Relaxed structures from a DFT study of interstitial Pt in PbZrO3 (Pbam)

They can include metastable forms and reference structures, such as a clean host or a free molecule. Learned potentials proposed many of the starting structures, and made any amorphous part.

A periodic cell (O96Pb32PtZr32, charge -4), relaxed in r2SCAN:
161
Lattice="0 11.8259 -8.2202 0 -11.8259 -8.2202 -11.8314 0 -8.2202" pbc="T T T"
O -11.827 -0.001 -23.319
O -8.892 -0.019 -22.59
Zr -10.448 -1.418 -22.497
Pb -9.969 1.77 -20.671
O -9.772 -1.929 -20.562
O -10.245 4.148 -20.55
O -5.825 0.057 -18.79
O -11.829 5.95 -18.689
Zr -10.369 -1.459 -18.591
O -8.833 -0.024 -18.557
Zr -10.381 -7.346 -18.488
Zr -7.4 1.454 -18.502
Zr -10.431 4.485 -18.491
O -9.069 -3.146 -18.311
O -6.136 -2.797 -18.31
O -11.724 2.928 -18.259
O -8.698 3.069 -18.305
O -5.752 2.856 -18.151
Pb -10.652 -10.353 -16.506
O -10.096 -7.104 -16.457
Pb -10.145 -4.115 -16.47
O -7.071 1.142 -16.451
Pb -7.675 4.348 -16.482
Pb -7.649 -7.468 -16.439
O -7.7 -4.713 -16.43
O -10.407 -1.696 -16.429
Pb -7.146 -1.462 -16.426
O -4.745 -1.174 -16.414
Pb -4.667 1.447 -16.42
Pb -10.671 1.487 -16.427
O -10.068 4.714 -16.442
O -7.729 7.101 -16.446
Pb -10.142 7.687 -16.416
O -10.458 10.078 -16.44
O -8.627 -8.662 -14.66
O -3.226 -3.183 -14.66
O -6.1 -2.845 -14.679
O -8.637 3.109 -14.667
O -5.691 2.787 -14.577
O -2.726 3.148 -14.566
O -9.133 8.653 -14.56
O -11.601 -8.985 -14.479
Zr -4.504 -7.404 -14.385
Zr -10.406 -7.317 -14.411
Zr -7.338 -4.426 -14.387
O -9.067 -3.114 -14.412
O -0.264 -2.829 -14.45
Zr -10.285 -1.429 -14.379
O -8.883 0.024 -14.39
O -2.927 -0.013 -14.37
Zr -7.417 1.47 -14.366
O -11.61 2.818 -14.43
Zr -4.473 4.448 -14.413
Zr -10.376 4.467 -14.41
Zr -7.37 7.367 -14.416
Zr -7.442 -10.343 -14.341
Zr -4.396 -1.49 -14.348
Zr -1.386 1.408 -14.278
O -5.914 5.917 -14.286
O -5.926 -5.919 -14.217
O -11.812 5.9 -14.238
O -5.963 -0.054 -14.087
O -8.866 -5.909 -13.957
O -2.976 -5.928 -13.967
O -8.833 5.876 -13.976
O -2.996 5.93 -13.975
Pb -1.85 -1.769 -12.471
Pb -1.814 4.342 -12.359
Pb -10.032 7.473 -12.368
Pb -4.706 -10.405 -12.341
O -6.94 -9.961 -12.315
O -4.416 -7.718 -12.32
Pb -1.843 -7.429 -12.312
Pb -7.633 -7.27 -12.323
Pb -4.187 -4.544 -12.325
Pb -10.004 -4.413 -12.319
O -1.613 -4.176 -12.332
O -7.426 -4.116 -12.323
O -4.887 -1.865 -12.316
O -10.623 -1.528 -12.326
Pb -7.124 -1.428 -12.346
Pb -4.488 1.618 -12.309
Pb -10.615 1.711 -12.327
O -7.459 1.756 -12.328
O -2.067 1.916 -12.34
O -10.091 4.018 -12.343
O -4.322 4.05 -12.334
Pb -7.693 4.433 -12.324
Pb -4.155 7.385 -12.336
O -7.522 7.763 -12.334
O -4.397 10.05 -12.328
Pb -7.333 10.188 -12.334
Pt -0.014 0.024 -12.119
O -8.854 -5.927 -10.683
O -2.995 -5.905 -10.672
O -8.843 5.887 -10.69
O -3.002 5.931 -10.689
O -6.029 -0.079 -10.563
O -0.016 -5.962 -10.462
O -5.932 -5.926 -10.424
Zr -1.48 1.456 -10.354
O -5.926 5.904 -10.413
Zr -1.543 -10.39 -10.27
Zr -4.506 -7.402 -10.264
Zr -1.409 -4.492 -10.273
Zr -7.338 -4.427 -10.267
Zr -4.437 -1.465 -10.28
Zr -10.3 -1.445 -10.268
O -3.03 0.034 -10.349
Zr -7.433 1.467 -10.284
O -11.586 2.804 -10.279
Zr -4.481 4.451 -10.252
Zr -1.462 7.339 -10.268
Zr -7.363 7.37 -10.251
O -0.25 9.009 -10.28
Zr -4.408 10.35 -10.283
O -2.918 11.778 -10.253
O -2.773 -8.714 -10.24
O -9.067 -3.118 -10.236
O -8.93 0.044 -10.243
O -3.149 -3.082 -10.084
O -0.122 -2.928 -10.085
O -5.695 2.775 -10.095
O -2.767 3.15 -10.097
O -8.64 3.122 -10.018
O -3.196 8.699 -10.015
O -6.085 -2.87 -9.937
O -0.004 -0.002 -9.639
Pb -4.162 -4.36 -8.267
Pb -1.184 10.355 -8.283
O -1.387 -10.094 -8.225
Pb -1.702 -7.705 -8.188
O -4.118 -7.109 -8.224
O -1.765 -4.709 -8.222
Pb -1.147 -1.49 -8.192
Pb -7.179 -1.44 -8.207
O -4.769 -1.159 -8.229
O -7.096 1.163 -8.192
Pb -4.699 1.46 -8.195
O -1.471 1.673 -8.205
Pb -1.696 4.104 -8.244
O -4.145 4.695 -8.21
O -1.745 7.095 -8.236
Pb -4.191 7.459 -8.227
O -5.753 2.849 -6.465
O -3.218 -3.133 -6.435
O 0 -0.002 -6.439
O -6.175 -2.775 -6.338
Zr -1.465 -4.479 -6.189
O -0.241 -2.821 -6.191
Zr -1.553 1.42 -6.159
O -2.784 3.096 -6.177
Zr -1.436 7.306 -6.192
Zr -4.421 -1.478 -6.148
O -2.939 -0.053 -6.149
O -0.015 -5.894 -6.004
O -5.857 0.062 -5.867
O -1.756 -4.029 -4.12
Pb -1.22 -1.71 -4.11
O -1.208 1.529 -4.104
O -0.006 -0.006 -1.78

A periodic cell (O96Pb32PtZr32, charge -3, atomic moments summing to 0.6 μB), relaxed in r2SCAN:
161
Lattice="0 11.8259 -8.2202 0 -11.8259 -8.2202 -11.8314 0 -8.2202" pbc="T T T"
O -11.828 -0.005 -23.324
O -8.905 0.006 -22.572
Zr -10.439 -1.415 -22.502
Pb -10.036 1.818 -20.75
O -9.802 -1.94 -20.555
O -10.198 4.198 -20.547
O -5.841 0.044 -18.83
O -11.806 5.968 -18.685
Zr -10.33 -1.479 -18.561
Zr -10.376 -7.351 -18.495
O -8.791 -0.068 -18.526
Zr -7.413 1.455 -18.484
Zr -10.431 4.482 -18.486
O -9.053 -3.151 -18.285
O -6.132 -2.794 -18.302
O -11.71 2.908 -18.329
O -8.699 3.063 -18.302
O -5.741 2.83 -18.19
Pb -10.651 -10.366 -16.522
O -10.096 -7.125 -16.454
Pb -7.177 -1.466 -16.458
Pb -7.681 4.373 -16.481
Pb -7.649 -7.453 -16.448
O -7.696 -4.731 -16.427
Pb -10.122 -4.142 -16.443
O -10.423 -1.705 -16.416
O -4.764 -1.15 -16.43
O -7.048 1.127 -16.446
Pb -10.699 1.494 -16.425
Pb -4.662 1.47 -16.429
O -10.069 4.704 -16.442
O -7.723 7.111 -16.443
Pb -10.118 7.664 -16.422
O -10.482 10.06 -16.435
O -6.099 -2.833 -14.662
O -8.635 3.104 -14.67
O -8.627 -8.683 -14.638
O -3.206 -3.155 -14.633
O -11.827 -0.006 -14.635
O -5.685 2.785 -14.581
O -2.703 3.151 -14.559
O -9.129 8.661 -14.557
O -11.547 -9.034 -14.366
Zr -4.506 -7.407 -14.391
Zr -10.397 -7.303 -14.418
Zr -7.329 -4.426 -14.386
O -9.063 -3.124 -14.423
O -0.285 -2.802 -14.35
Zr -4.412 -1.481 -14.4
Zr -10.275 -1.434 -14.368
O -8.861 0.007 -14.372
Zr -7.415 1.475 -14.372
O -11.603 2.819 -14.417
Zr -4.472 4.443 -14.402
Zr -10.367 4.464 -14.406
Zr -7.361 7.369 -14.404
O -2.92 -0.025 -14.34
Zr -1.392 1.402 -14.286
O -5.909 5.914 -14.294
O -5.921 -5.923 -14.236
O -11.798 5.905 -14.241
O -8.861 -5.915 -13.984
O -2.972 -5.925 -13.996
O -5.939 -0.034 -14.049
O -8.823 5.872 -13.989
O -2.998 5.936 -13.992
Pb -1.784 -1.825 -12.524
Pb -1.802 4.331 -12.381
Pb -10.026 7.48 -12.376
Pb -4.768 -10.407 -12.343
O -7.076 -9.999 -12.326
O -4.391 -7.689 -12.323
Pb -1.847 -7.424 -12.307
Pb -7.646 -7.276 -12.323
Pb -4.177 -4.543 -12.323
Pb -10 -4.429 -12.298
O -7.427 -4.151 -12.323
O -1.641 -4.222 -12.327
O -4.755 -1.836 -12.326
O -10.607 -1.539 -12.319
Pb -7.066 -1.418 -12.349
Pb -4.503 1.57 -12.313
Pb -10.621 1.703 -12.33
O -7.439 1.767 -12.332
O -2.022 1.929 -12.335
O -10.077 4.018 -12.342
O -4.309 4.06 -12.332
Pb -7.678 4.442 -12.317
Pb -4.149 7.376 -12.328
O -7.518 7.755 -12.33
O -4.403 10.035 -12.331
Pb -7.321 10.229 -12.326
Pt -0.002 0.007 -12.046
O -8.838 -5.93 -10.657
O -8.83 5.877 -10.67
O -2.997 5.937 -10.666
O -2.997 -5.906 -10.643
O -5.996 -0.06 -10.612
O -0.016 -5.974 -10.457
O -5.924 -5.926 -10.401
O -5.917 5.906 -10.395
Zr -1.541 -10.384 -10.267
Zr -4.506 -7.401 -10.266
Zr -1.398 -4.497 -10.269
Zr -7.326 -4.432 -10.268
Zr -10.291 -1.454 -10.267
Zr -4.418 -1.467 -10.265
O -8.916 0.03 -10.251
O -3.048 0.063 -10.323
Zr -7.428 1.466 -10.291
Zr -1.504 1.469 -10.334
O -11.579 2.796 -10.286
Zr -4.475 4.446 -10.259
Zr -1.454 7.337 -10.274
Zr -7.354 7.369 -10.255
O -0.248 9.016 -10.288
Zr -4.404 10.349 -10.29
O -2.918 11.785 -10.251
O -2.763 -8.709 -10.227
O -9.067 -3.128 -10.227
O -3.132 -3.073 -10.085
O -0.123 -2.918 -10.128
O -5.698 2.779 -10.091
O -2.781 3.139 -10.066
O -6.082 -2.851 -9.965
O -8.635 3.112 -10.019
O -3.192 8.705 -10.016
O 0.001 -0.006 -9.665
Pb -4.152 -4.381 -8.263
Pb -1.173 10.354 -8.305
O -1.356 -10.073 -8.216
Pb -1.714 -7.68 -8.202
O -4.114 -7.129 -8.223
O -1.756 -4.702 -8.222
Pb -7.171 -1.473 -8.206
Pb -1.124 -1.509 -8.199
O -4.781 -1.139 -8.225
O -7.067 1.137 -8.211
Pb -4.656 1.46 -8.236
O -1.419 1.684 -8.194
Pb -1.71 4.123 -8.222
O -4.139 4.709 -8.209
O -1.73 7.119 -8.232
Pb -4.179 7.444 -8.228
O -3.204 -3.123 -6.441
O -6.159 -2.785 -6.358
O -5.732 2.821 -6.441
Zr -1.462 -4.478 -6.185
O -0.231 -2.827 -6.186
Zr -4.415 -1.483 -6.151
Zr -7.419 1.472 -6.178
O -2.768 3.107 -6.199
Zr -1.431 7.288 -6.195
O -2.96 -0.031 -6.149
Zr -1.552 1.42 -6.148
O -0.022 -5.909 -6.015
O -5.886 0.028 -5.831
O -1.752 -4.033 -4.121
Pb -1.206 -1.718 -4.111
O -1.22 1.534 -4.099
O -0.001 -0.007 -1.774

A periodic cell (O96Pb32PtZr32, charge -1, atomic moments summing to 0.7 μB), relaxed in r2SCAN:
161
Lattice="0 11.8259 -8.2202 0 -11.8259 -8.2202 -11.8314 0 -8.2202" pbc="T T T"
O -11.705 0.097 -22.273
O -10.283 -1.772 -20.551
Pb -10.534 1.45 -20.551
O -10.212 4.088 -20.55
O -5.898 0.014 -18.877
O -11.705 0.097 -18.829
O -11.807 -5.899 -18.615
O -8.781 -0.038 -18.574
Zr -10.407 -7.384 -18.489
Zr -4.389 -1.451 -18.475
Zr -10.244 -1.435 -18.479
Zr -7.419 1.492 -18.492
Zr -10.412 4.469 -18.492
O -5.707 2.805 -18.261
O -8.692 3.099 -18.27
O -11.653 -8.994 -18.24
O -9.073 -3.112 -18.216
O -6.112 -2.812 -18.241
O -11.666 2.91 -18.114
Pb -10.648 1.515 -16.461
Pb -10.648 -10.312 -16.42
Pb -7.653 -7.436 -16.439
O -10.028 -6.993 -16.443
O -7.731 -4.813 -16.443
Pb -10.106 -4.376 -16.437
Pb -7.115 -1.498 -16.422
O -10.683 -1.178 -16.441
O -4.727 -1.112 -16.414
O -1.2 1.123 -16.414
O -7.075 1.189 -16.439
Pb -4.677 1.493 -16.379
Pb -7.653 4.39 -16.443
O -10.028 4.832 -16.438
O -7.731 7.012 -16.437
Pb -10.106 7.45 -16.442
O -10.684 10.648 -16.439
O -11.664 -8.917 -14.768
O -6.1 -2.888 -14.763
O -8.689 3.124 -14.67
O -9.07 8.716 -14.666
O -8.69 -8.725 -14.61
O -9.071 -3.088 -14.606
O -3.188 -3.109 -14.552
O -11.651 2.831 -14.642
O -2.742 3.12 -14.559
O -0.197 -2.801 -14.546
O -5.731 2.818 -14.548
Zr -7.419 -10.334 -14.389
Zr -10.412 -7.357 -14.389
Zr -4.486 -7.393 -14.392
Zr -7.347 -4.454 -14.389
Zr -10.34 -1.476 -14.388
O -2.963 0.006 -14.38
Zr -7.516 1.449 -14.402
Zr -10.407 4.442 -14.391
Zr -4.491 4.493 -14.397
Zr -7.35 7.399 -14.391
Zr -10.244 10.391 -14.402
Zr -4.47 -1.507 -14.282
O -8.975 0.049 -14.309
Zr -1.458 1.522 -14.281
O -11.807 5.926 -14.266
O -5.945 5.92 -14.263
O -8.782 11.789 -14.307
O -5.908 -5.913 -14.224
O -2.922 -5.962 -14.066
O -2.997 5.972 -14.063
O -8.877 -5.907 -13.997
O -6.049 -0.077 -14.047
O -8.877 5.919 -13.962
Pb -4.727 -10.372 -12.33
O -7.228 -9.986 -12.33
O -4.25 -7.741 -12.33
Pb -7.732 -7.379 -12.33
Pb -1.797 -7.384 -12.331
Pb -4.179 -4.501 -12.33
Pb -10.028 -4.427 -12.33
O -1.628 -4.181 -12.33
O -7.542 -4.073 -12.33
O -5.04 -2.182 -12.33
O -10.53 -1.824 -12.33
Pb -0.959 -1.795 -12.33
Pb -7.225 -1.44 -12.33
Pt -2.962 0.005 -12.33
Pb -10.681 1.465 -12.33
O -7.482 1.788 -12.33
Pb -4.97 1.803 -12.33
O -0.888 2.196 -12.33
O -10.201 4.064 -12.33
O -4.296 4.194 -12.33
Pb -7.74 4.455 -12.331
Pb -1.747 4.524 -12.331
Pb -10.016 7.385 -12.329
Pb -4.13 7.413 -12.33
O -7.558 7.777 -12.33
O -4.579 9.996 -12.33
Pb -7.082 10.376 -12.33
O -8.877 -5.908 -10.664
O -8.876 5.918 -10.698
O -2.922 -5.963 -10.594
O -6.049 -0.077 -10.613
O -2.997 5.971 -10.598
O -5.908 -5.912 -10.436
Zr -4.471 -1.507 -10.378
O -8.974 0.048 -10.351
Zr -1.459 1.522 -10.38
O -5.945 5.92 -10.397
O -0.012 5.935 -10.443
Zr -1.539 -10.36 -10.255
Zr -4.486 -7.393 -10.268
Zr -7.347 -4.454 -10.271
Zr -1.435 -4.479 -10.261
Zr -10.341 -1.476 -10.272
O -2.963 0.005 -10.28
Zr -7.516 1.449 -10.258
Zr -4.491 4.493 -10.263
Zr -7.35 7.398 -10.269
Zr -1.44 7.409 -10.269
O -9.073 -3.09 -10.055
O -3.19 -3.111 -10.109
O -0.199 -2.8 -10.115
O -5.733 2.819 -10.112
O -2.744 3.119 -10.101
O -2.778 -8.746 -10
O -8.692 3.122 -9.989
O -3.158 8.753 -10.012
O -0.227 9.042 -10.046
O -6.103 -2.887 -9.897
Pb -1.251 -1.472 -8.28
Pb -4.677 1.493 -8.282
Pb -1.737 -7.465 -8.202
O -4.161 -7.075 -8.217
O -1.767 -4.728 -8.222
Pb -4.191 -4.347 -8.238
Pb -7.115 -1.498 -8.237
O -4.728 -1.113 -8.246
O -1.2 1.123 -8.246
O -7.075 1.189 -8.221
Pb -1.737 4.361 -8.24
O -4.16 4.751 -8.223
O -1.768 7.098 -8.219
Pb -4.191 7.478 -8.202
Pb -1.25 10.353 -8.16
O -3.155 -3.071 -6.429
O -6.11 -2.813 -6.419
O -0.225 -2.785 -6.395
O -5.705 2.805 -6.399
O -2.775 3.082 -6.439
Zr -1.44 -4.416 -6.172
Zr -4.389 -1.45 -6.186
Zr -1.539 1.466 -6.185
Zr -1.434 7.347 -6.179
O -0.012 -5.892 -5.998
O -2.961 0.005 -6.027
O -5.898 0.014 -5.783
O -0.026 0.003 -5.783
O -1.675 -4.068 -4.11
Pb -1.203 -1.44 -4.11
O -1.351 1.848 -4.11
O -0.027 0.004 -2.437
O -2.962 0.005 -2.193

A periodic cell (O96Pb32PtZr32, charge +1, atomic moments summing to 0.9 μB), relaxed in r2SCAN:
161
Lattice="0 11.8259 -8.2202 0 -11.8259 -8.2202 -11.8314 0 -8.2202" pbc="T T T"
O -8.811 -0.022 -22.481
O -11.74 0.081 -22.254
O -10.439 -1.8 -20.55
Pb -10.581 1.425 -20.55
O -10.246 4.082 -20.55
O -5.913 0.007 -18.882
O -11.74 0.081 -18.847
O -11.824 -5.89 -18.631
O -8.811 -0.023 -18.621
Zr -10.413 -7.37 -18.495
Zr -10.26 -1.432 -18.461
Zr -7.427 1.497 -18.497
Zr -10.41 4.469 -18.498
O -5.71 2.811 -18.266
O -8.696 3.104 -18.264
O -11.653 -8.99 -18.23
O -9.072 -3.097 -18.237
O -6.114 -2.815 -18.23
O -11.665 2.888 -18.115
Pb -10.611 -10.293 -16.468
Pb -7.152 -1.517 -16.466
Pb -7.664 -7.423 -16.439
O -10.031 -7.001 -16.443
O -7.731 -4.805 -16.443
Pb -10.099 -4.386 -16.438
O -10.682 -1.176 -16.443
O -4.742 -1.104 -16.432
O -1.187 1.119 -16.433
O -7.08 1.188 -16.437
Pb -10.611 1.533 -16.414
Pb -4.671 1.513 -16.4
Pb -7.664 4.402 -16.443
O -10.031 4.824 -16.438
O -7.731 7.02 -16.437
Pb -10.099 7.44 -16.442
O -10.682 10.65 -16.437
O -11.663 -8.94 -14.766
O -6.1 -2.866 -14.761
O -11.65 2.834 -14.651
O -8.693 -8.72 -14.616
O -9.069 -3.092 -14.613
O -3.191 -3.094 -14.598
O -8.693 3.11 -14.645
O -2.739 3.11 -14.603
O -9.069 8.732 -14.645
O -0.236 -2.763 -14.508
O -5.694 2.781 -14.51
Zr -7.426 -10.329 -14.384
Zr -10.41 -7.357 -14.383
Zr -4.493 -7.388 -14.387
Zr -7.351 -4.452 -14.383
Zr -10.335 -1.48 -14.382
Zr -4.488 -1.516 -14.362
O -2.963 0.008 -14.379
Zr -7.502 1.447 -14.42
Zr -1.44 1.534 -14.362
Zr -10.412 4.456 -14.386
Zr -4.475 4.486 -14.402
Zr -7.347 7.387 -14.384
Zr -10.26 10.394 -14.42
O -8.948 0.035 -14.261
O -11.824 5.935 -14.251
O -5.931 5.912 -14.252
O -5.913 -5.91 -14.228
O -8.878 -5.906 -13.999
O -2.938 -5.927 -14.027
O -6.017 -0.059 -14.029
O -8.878 5.92 -13.977
O -2.985 5.939 -14.025
Pb -4.74 -10.363 -12.331
O -7.239 -9.974 -12.33
O -4.264 -7.742 -12.33
Pb -7.722 -7.381 -12.331
Pb -1.8 -7.394 -12.331
Pb -4.185 -4.486 -12.329
Pb -10.042 -4.426 -12.33
O -7.514 -4.067 -12.33
O -1.632 -4.082 -12.33
O -4.869 -2.049 -12.33
O -10.524 -1.835 -12.33
Pb -0.943 -1.782 -12.33
Pb -7.18 -1.413 -12.33
Pt -2.962 0.01 -12.33
Pb -10.683 1.464 -12.331
O -7.324 1.819 -12.33
Pb -4.989 1.791 -12.331
O -1.06 2.065 -12.33
O -10.217 4.082 -12.33
O -4.297 4.097 -12.33
Pb -7.736 4.472 -12.331
Pb -1.743 4.511 -12.332
Pb -10.024 7.367 -12.329
Pb -4.129 7.417 -12.33
O -7.544 7.762 -12.33
O -4.589 9.994 -12.33
Pb -7.084 10.382 -12.33
O -8.878 -5.907 -10.662
O -8.878 5.919 -10.683
O -2.938 -5.928 -10.634
O -6.017 -0.058 -10.632
O -2.984 5.938 -10.636
O -5.913 -5.909 -10.432
O -8.947 0.034 -10.399
O -5.931 5.912 -10.408
O -0.012 5.93 -10.439
Zr -1.54 -10.355 -10.271
Zr -4.493 -7.389 -10.274
Zr -7.351 -4.452 -10.277
Zr -1.454 -4.47 -10.257
Zr -10.335 -1.48 -10.278
Zr -4.489 -1.516 -10.298
O -2.964 0.008 -10.281
Zr -1.441 1.534 -10.299
Zr -4.475 4.486 -10.259
Zr -7.348 7.387 -10.276
Zr -1.436 7.406 -10.274
Zr -4.392 10.372 -10.271
O -0.239 -2.762 -10.153
Zr -7.502 1.447 -10.241
O -3.194 -3.096 -10.063
O -5.696 2.782 -10.15
O -2.742 3.108 -10.057
O -0.226 9.038 -10.05
O -2.768 -8.73 -10.017
O -9.071 -3.093 -10.048
O -8.696 3.108 -10.014
O -3.169 8.741 -10.027
O -6.103 -2.865 -9.899
Pb -1.258 -1.492 -8.259
Pb -4.67 1.513 -8.261
Pb -1.727 -7.446 -8.224
O -4.155 -7.071 -8.219
O -1.774 -4.733 -8.221
Pb -4.203 -4.367 -8.215
Pb -7.152 -1.517 -8.192
O -4.742 -1.104 -8.228
O -1.187 1.119 -8.228
O -7.08 1.189 -8.224
Pb -1.727 4.38 -8.218
O -4.154 4.755 -8.222
O -1.774 7.093 -8.219
Pb -4.202 7.459 -8.224
Pb -1.259 10.333 -8.181
O -3.167 -3.083 -6.415
O -6.111 -2.817 -6.43
O -0.224 -2.79 -6.391
O -5.707 2.809 -6.394
O -2.764 3.098 -6.422
Zr -1.436 -4.42 -6.166
Zr -4.391 -1.454 -6.169
Zr -1.54 1.471 -6.17
Zr -1.454 7.356 -6.184
O -0.013 -5.897 -6.001
O -2.964 0.008 -6.029
O -5.913 0.006 -5.778
O -0.016 0.012 -5.78
O -1.664 -4.067 -4.11
Pb -1.192 -1.448 -4.11
O -1.342 1.85 -4.11
O -0.016 0.012 -2.44
O -2.964 0.007 -2.191

A periodic cell (O96Pb32PtZr32, charge +3, atomic moments summing to 0.9 μB), relaxed in r2SCAN:
161
Lattice="0 11.8259 -8.2202 0 -11.8259 -8.2202 -11.8314 0 -8.2202" pbc="T T T"
O -8.86 -0.056 -22.464
O -11.805 -0.002 -22.2
O -10.198 4.061 -20.555
O -10.518 -1.864 -20.55
Pb -10.621 1.428 -20.474
O -8.901 -0.025 -18.677
O -5.825 0.104 -18.721
O -11.819 5.908 -18.661
O -11.803 -5.905 -18.605
Zr -10.401 -7.382 -18.5
Zr -10.308 -1.506 -18.489
Zr -7.527 1.455 -18.51
Zr -10.402 4.448 -18.503
O -6.151 -2.771 -18.324
O -5.793 2.889 -18.316
O -8.709 3.09 -18.266
O -11.68 -8.983 -18.224
O -9.091 -3.121 -18.244
O -11.641 2.817 -18.247
Pb -4.622 1.335 -17.112
Pb -10.586 -10.317 -16.488
Pb -7.134 -1.456 -16.47
O -4.714 -1.256 -16.459
O -7.163 1.176 -16.467
Pb -7.647 4.347 -16.473
Pb -10.097 7.416 -16.457
Pb -7.677 -7.442 -16.424
O -10.025 -7.029 -16.437
O -7.699 -4.769 -16.438
Pb -10.11 -4.421 -16.429
O -10.669 -1.162 -16.437
O -1.133 1.086 -16.437
Pb -10.6 1.52 -16.402
O -10.039 4.78 -16.447
O -7.682 7.058 -16.446
O -11.68 -8.971 -14.671
O -9.086 8.711 -14.651
O -8.706 -8.743 -14.639
O -3.166 -3.158 -14.583
O -9.103 -3.139 -14.605
O -6.155 -2.76 -14.588
O -0.215 -2.807 -14.612
O -11.631 2.809 -14.621
O -5.781 2.903 -14.563
O -2.89 2.959 -14.613
O -8.683 3.091 -14.647
Zr -7.505 -10.379 -14.387
Zr -10.402 -7.379 -14.377
Zr -4.495 -7.36 -14.368
Zr -7.352 -4.444 -14.389
Zr -4.408 -1.586 -14.401
Zr -10.279 -1.481 -14.389
Zr -7.478 1.471 -14.382
Pt -4.332 1.479 -14.417
Zr -1.376 1.458 -14.373
Zr -10.391 4.442 -14.388
Zr -4.489 4.555 -14.354
Zr -7.375 7.384 -14.392
Zr -10.312 10.325 -14.393
O -8.847 -0.031 -14.269
O -2.929 -0.033 -14.284
O -11.76 -5.861 -14.246
O -5.87 -5.856 -14.229
O -5.81 0.086 -14.165
O -11.827 5.89 -14.24
O -5.888 5.98 -14.215
O -8.829 -5.942 -13.993
O -2.926 -5.941 -14.009
O -11.812 0.007 -14.012
O -8.858 5.902 -13.991
O -2.891 5.852 -14.026
Pb -4.8 -10.313 -12.474
Pb -1.771 -7.375 -12.395
Pb -10.047 -4.442 -12.359
Pb -10.656 1.456 -12.37
Pb -4.082 7.437 -12.353
Pb -7.1 10.252 -12.412
O -7.255 -10.05 -12.341
O -4.257 -7.729 -12.326
Pb -7.714 -7.394 -12.334
Pb -4.106 -4.464 -12.334
O -1.609 -4.112 -12.327
O -7.552 -4.031 -12.333
O -10.517 -1.845 -12.333
O -4.622 -1.823 -12.34
Pb -1.133 -1.545 -12.299
O -7.342 1.788 -12.324
O -1.302 1.839 -12.326
O -10.193 4.058 -12.328
O -4.271 4.125 -12.31
Pb -7.714 4.398 -12.327
Pb -10.053 7.352 -12.319
O -7.583 7.808 -12.333
O -4.615 10.018 -12.342
Pb -7.072 -1.56 -12.24
Pb -1.78 4.435 -12.236
Pb -4.566 1.576 -11.689
O -8.844 -5.929 -10.669
O -0.001 -0.009 -10.655
O -8.858 5.902 -10.672
O -2.893 -5.982 -10.618
O -5.902 0.029 -10.592
O -2.924 5.883 -10.614
O -3.026 0.062 -10.459
O -5.872 -5.853 -10.445
O -8.89 -0.026 -10.377
O -5.908 5.96 -10.412
O -3.001 -11.807 -10.295
Zr -4.495 -7.34 -10.286
Zr -7.356 -4.452 -10.279
Zr -1.411 -4.462 -10.275
Zr -10.319 -1.495 -10.271
Zr -4.381 -1.516 -10.272
Zr -7.516 1.451 -10.294
Zr -1.476 1.461 -10.256
Zr -4.494 4.534 -10.264
Zr -7.369 7.393 -10.272
Zr -1.398 7.374 -10.275
Zr -4.386 10.264 -10.304
O -3.166 -3.131 -10.078
O -0.228 -2.797 -10.058
O -6.167 -2.749 -10.114
O -5.691 2.801 -10.085
O -2.799 3.051 -10.107
O -3.16 8.671 -10.097
O -9.079 -3.11 -10.033
O -8.696 3.094 -10.006
O -0.201 9.01 -10.029
O -2.867 -8.84 -9.941
Pb -1.782 -7.424 -8.301
O -4.145 -7 -8.207
O -1.794 -4.768 -8.218
Pb -4.177 -4.398 -8.216
Pb -7.161 -1.505 -8.211
Pb -1.209 -1.525 -8.195
O -4.727 -1.212 -8.23
O -10.681 -1.134 -8.219
O -1.173 1.126 -8.213
O -7.11 1.174 -8.218
Pb -1.745 4.37 -8.206
O -4.132 4.778 -8.212
O -1.785 7.041 -8.219
Pb -4.163 7.388 -8.225
Pb -1.23 10.324 -8.24
Pb -4.744 1.476 -8.092
O -0.233 -2.781 -6.376
O -2.768 3.09 -6.401
O -3.19 -3.153 -6.346
O -6.174 -2.759 -6.337
O -5.726 2.821 -6.337
Zr -1.402 -4.464 -6.164
Zr -4.376 -1.479 -6.181
Zr -1.532 1.461 -6.157
Zr -1.399 7.366 -6.168
O -2.949 -0.014 -6.042
O -5.872 0.045 -5.886
Pb -1.127 -1.506 -4.168
O -1.616 -4.107 -4.112
O -1.334 1.826 -4.106
O -0.001 -0.005 -2.437
Zr -1.485 1.45 -2.068
